Computed values

2H-copper gallium oxide (P63/mmc)
functional: PET-MAD-S 1.6 (machine-learned potential)
mean atomic volume: 10.9 Å³/atom
measured: CuGaO2 (R-3m): volume = 11.32 Å³/atom (diffraction)

zinc-blende beryllium selenide, -1% strain applied along the [110] axis
functional: GFN1-xTB (tight binding)
mean atomic volume: 16.9 Å³/atom